Task: estimate the r²SCAN result for a (001) slab of molybdenum digermanide (MoGe₂) (about 12 Å thick, with Si for the outermost Ge).
Answer: calculated band gap 0.00 eV

Task: estimate the HSE06@PBE result for 4H-ZnS (P63mc).
Answer: calculated band gap 3.21 eV
Measurements on it find a band gap of 3.85 eV (4H).

Task: estimate the HSEsol result for a (0001) film of Sb (about 15 Å thick, with Bi for the outermost Sb) (remark: doubtful: the step to a band edge, which was taken from another method's bands, may not hold here).
Answer: calculated band gap 0.00 eV

Q: What does GGA-PBEsol give for rhombohedral Ni₂Al₃ (R3̄m)?
A: The calculated band gap is 0.00 eV.

Task: estimate the GGA-PBEsol result for tetragonal TiPbCaSrO₆ (I4̄).
Answer: calculated band gap 1.74 eV

Q: What does r²SCAN give for monoclinic niobia (Nb₂O₅) (Cm)?
A: The calculated band gap is 2.98 eV.
As measured, Nb2O5 (phase not stated) has a band gap of 3.4 eV (n-type).

Q: What does GGA-PBE give for tetragonal PtCo₂Fe₃ (110) (P4/mmm) (5.9 Å film)?
A: The calculated band gap is 0.00 eV.

Q: What does GGA-PBEsol give for GeSi2N4 (P21/m)?
A: The calculated band gap is 3.64 eV.

Task: estimate the GGA-PBE result for the (001) surface of MnGaGe (P4/nmm) (11.7 Å film).
Answer: calculated band gap 0.00 eV

Task: estimate the PW91 result for the (111) facet of nickel (Ni) (8.0 Å film).
Answer: calculated band gap 0.00 eV
Experimentally, bulk Ni (Fm-3m) has a band gap of 0 eV (a metal, no gap).

Q: What does HSE06@PBE give for the (112̄0) facet of rhombohedral calcium nitride bromide (Ca₂NBr) (R3̄m) (3.7 Å film)?
A: The calculated band gap is 1.96 eV.

Task: estimate the WC result for bcc iron (001) (14.2 Å film).
Answer: calculated band gap 0.00 eV
When bulk Fe (Im-3m) is measured, the band gap is 0 eV (a metal, no gap).